DFT results

| formula | symmetry | system | functional | remark | top zone-centre optical mode [1/cm] | measured |
|---|---|---|---|---|---|---|
| intermetallic HfRh₂Ni | P4/mmm, no. 123 | - | DFT-r2SCAN | without LO-TO splitting | 227 | - |
| Rh2In3 | P-3m1 | at 4 GPa | DFT-PBEsol | without LO-TO splitting | 214 | - |
| K₂MnCl₄Br₂ | I4/mmm, no. 139 | +1.2% isotropic strain within the (001) plane | DFT-r2SCAN | without LO-TO splitting | 347 | - |
| anatase TiO2 | I41/amd | -0.8% uniaxial strain along [001] | PET-OMAD-S (machine-learned potential) | without LO-TO splitting | 609 | unstrained TiO2 (anatase, I41/amd): highest zone-centre phonon 639 cm⁻¹ (powder, Raman) |
| HZnOF | Pnma, no. 62 | - | DFT-HSE06 | without LO-TO splitting | 3741 | - |
| CaRh₂GeP | I4mm, no. 107 | - | PET-OMAD-S (machine-learned potential) | without LO-TO splitting | 366 | - |
| chromium molybdenum osmium silicide CrMo₂Os₆Si₃ | Immm, no. 71 | - | DFT-PBEsol | without LO-TO splitting | 368 | - |
| CuAgHgSnS₄ | I-4, no. 82 | +0.75% isotropic strain within the (001) plane | PET-MAD-S 1.6 (machine-learned potential) | without LO-TO splitting | 315 | - |